Computed values

CdTe2 (space group Pa-3) by HSE06 hybrid DFT => computed band gap 1.05 eV [lab value: CdTe2 (Pa-3): band gap = 1.08 eV (film, indirect gap)]
Be2C3W2 (space group P63/mmc, No. 194) by r2SCAN meta-GGA => volume 8.7 Å³ per atom
ClNa4O12V3Zn3 (space group R3c, No. 161) by DD-r2SCANH with spin-orbit coupling => excess of the least direct gap over the band gap by DD-r2SCANH 0.00 eV
Al2BiInSb2 (1 1 6) surface (space group I-4m2, No. 119) by r2SCAN+rVV10 => ionization potential 4.80 eV